First-principles data

Calculations on orthorhombic Ca₂F₆Mg₂O (space group Pmmn, #59) with PBE+D3(BJ) (remark: doubtful: it includes the strain energy of another functional's geometry) yield a ΔH_f of -3.55 eV/atom. Calculations on CuPt-ordered GaP₀.₅As₀.₅ (space group R3m, #160) with PW91 yield a theoretical min. direct gap of 0.650 eV. Experiment gives GaP0.5As0.5 (alloy, F-43m) a smallest direct gap of 2.04 eV (polycrystal, 1e+17 carriers per cm³, 300 K, electroreflectance). With DFT-PBE, we obtain for monoclinic AsO₁₀PSb₂ (space group C2, #5) a theoretical band gap E_g of 2.13 eV. With PET-OMat-S (machine-learned potential), we obtain for cubic BiSc (space group Fm3̄m, #225) a bulk modulus of 57 GPa. With DFT-PBEsol, we obtain for tetragonal Cu₂LiNaSe₂ (space group P4mm, #99) a theoretical min. direct gap of 0.311 eV. With DFT-PBE, we obtain for monoclinic B₄Co₂FeNi (space group Pm, #6) (P = 16 GPa) (remark: doubtful) a N(E) within ~0.2 eV of E_F of 0.254 states/eV per atom. With DFT-PBEsol, we obtain for hexagonal O₃SrTi (space group P6₃/mmc, #194) an atomic volume of 12.2 Å³/atom. In the lab, O3SrTi (Pm-3m) shows a volume of 11.91 Å³/atom (diffraction). Calculations on tetragonal BiKO₆Zr₂ (space group I4̄2m, #121) with DFT-r2SCAN (remark: doubtful) yield a harmonic mean of the directional hole effective masses of 1.571 m_e. With DFT-PBEsol, we obtain for rhombohedral Mn₂OTe (space group R3̄m, #166) a theoretical band gap E_g of 0.00 eV. Calculations on SnGeSi2O8 (space group P3) (at 2 GPa) with MACE-MPA-0+D3(BJ) (machine-learned potential) yield an atomic volume of 17.3 Å³/atom. Calculations on orthorhombic BCo₂CrSb (space group Cmcm, #63) with DFT-PBE yield a length of lattice vector a of 3.065 Å, a unit-cell parameter b of 10.04 Å and a lattice parameter c of 8.187 Å. With HSE06@PBE, we obtain for cubic B₃GaP₄ (space group P4̄3m, #215) a theoretical min. direct gap of 1.151 eV. Calculations on a two-dimensional structure of ordered W₀.₅Mo₀.₅S₂ with DFT-PBE yield a ⟨d_NN⟩ of 2.414 Å, a thickness d from the bottommost to the topmost atom of 3.133 Å, a length of lattice vector a of 3.186 Å, a unit-cell parameter b of 5.519 Å and a mean bond length between the W site and its 6 nearest neighbours of 2.415 Å. With mBJ, we obtain for cubic GeHf₃O₈ (space group P4̄3m, #215) a theoretical min. direct gap of 6.163 eV. Calculations on a two-dimensional structure of Sc₂Te₃ (uniaxial strain of +2% parallel to the shortest primitive vector) with DFT-r2SCAN (remark: without LO-TO splitting) yield a highest Γ-point phonon frequency of 248 cm-1. With DFT-PBEsol, we obtain for trigonal C₂GeSi₂Sn (space group P3m1, #156) a length of lattice vector a of 3.484 Å, a lattice parameter c of 8.754 Å, a density of 4.900 g/cm3 and a ⟨d_NN⟩ of 1.991 Å. With MACE-MPA-0+D3(BJ) (machine-learned potential), we obtain for monoclinic CuI₄Sb (space group P2/m, #10) (remark: without LO-TO splitting) a highest Γ-point phonon frequency of 169 cm-1. Calculations on L11 NiCu (space group R-3m) (+2% biaxial strain in the (0001) plane, other dimensions held) with DFT (LDA) yield a Fermi-surface average of v_F of 3.352 10⁵ m/s and a maximum local spin moment of 0.068 μB. With MACE-MPA-0 (machine-learned potential), we obtain for tetragonal NbO₆RuSr₂ (space group P4/mmm, #123) (P = 4.5 GPa) an atomic volume of 12.8 Å³/atom. With PBE0@PBE, we obtain for cubic HfMoO₆Pb (space group F4̄3m, #216) a theoretical min. direct gap of 3.738 eV. Calculations on Hf3Si5C8 (space group P-4) with DFT-r2SCAN yield a density of 6.532 g/cm3, a ⟨d_NN⟩ of 1.952 Å, a length of lattice vector a of 4.651 Å, a lattice parameter c of 9.073 Å and a mean bond length between the Hf site and its 4 nearest neighbours of 2.142 Å. Calculations on InGaSe2 (space group P-6m2) (-0.8% biaxial strain in the (0001) plane) with r2SCAN+D3(BJ) yield a theoretical band gap E_g of 1.17 eV. With DFT-PBEsol, we obtain for hexagonal MoN (space group P6₃/mmc, #194) (uniaxial strain ∥ [0001]: +1.6%, transverse dimensions constant) a N(E) within ~0.2 eV of E_F of 0.388 states/eV per atom, a strain energy per atom of 6.104 meV per atom and a uniaxial stress (tension positive) of 12.55 GPa. Calculations on wurtzite CdTe (uniaxial strain ∥ [0001]: -1.5%, transverse dimensions constant) with MACE-MPA-0+D3(BJ) (machine-learned potential) yield a strain energy per atom of 1.615 meV per atom and a uniaxial stress (tension positive) of -0.990 GPa.